| Crystal | Space group | Case | experimental value | Method | Remark | Calculated E_gap [eV] |
|---|---|---|---|---|---|---|
| Cd4Mn2Se3Te3 | Pm, no. 6 | under biaxial strain of -1.2% in the (001) plane | - | DFT-PBE | doubtful: the gap is so narrow that the bands may be crossed or inverted | 0.1 |
| Ru7Rh | Amm2, no. 38 | - | - | SCAN | - | 0.0 |
| SnGeSi2O8 | Pmmm, no. 47 | - | - | HSE06@PBE | - | 4.3 |
| WNbCo6 | P-6m2, no. 187 | - | - | WC | - | 0.0 |
| cubic Y2O3 | Ia-3 | at 8 GPa | Y2O3 (Ia-3) at ambient pressure: band gap = 5.5 eV | DFT-PBEsol | - | 4.3 |
| RuSi | P213, no. 198 | at the lattice parameters of NiSi | unstrained RuSi (P213): band gap = 0.26 eV (electrical transport) | DFT-PBEsol | - | 0.2 |
| tetragonal PbTiO3 | - | uniaxial strain ∥ [001]: -1.5% | - | GW (G0W0@PBE) | - | 3.6 |
| SnGeSe2 | - | nanosheet, +4.8% in-plane biaxial strain | - | LAK | - | 1.8 |
| BaIn4Ge3 | P4/mmm, no. 123 | at the lattice parameters of BaIn4Si3 | - | DFT-PBE | - | 0.0 |
| Hf3Mo3C2N4 | P3m1 | -0.75% biaxial strain in the (11-20) plane | - | revPBE | - | 0.0 |
| HfSSe | - | nanosheet | - | revPBE | - | 0.8 |
| In3Ga3N4As2 | P3m1, no. 156 | under biaxial strain of -0.5% in the (10-10) plane | - | WC | - | 0.0 |
| MgNi2P | Pnma | -1% uniaxial strain along [001] | - | DFT-PBEsol | - | 0.0 |
| GeSe | - | nanosheet | - | revPBE | - | 1.2 |
| Nb2VRe | P2/m, no. 10 | - | - | r2SCAN+rVV10 | - | 0.0 |
| tetragonal BiOI | P4/nmm | - | band gap = 1.9 eV (tetragonal, powder, UV-vis diffuse reflectance) | GW (G0W0@PBE) | - | 2.5 |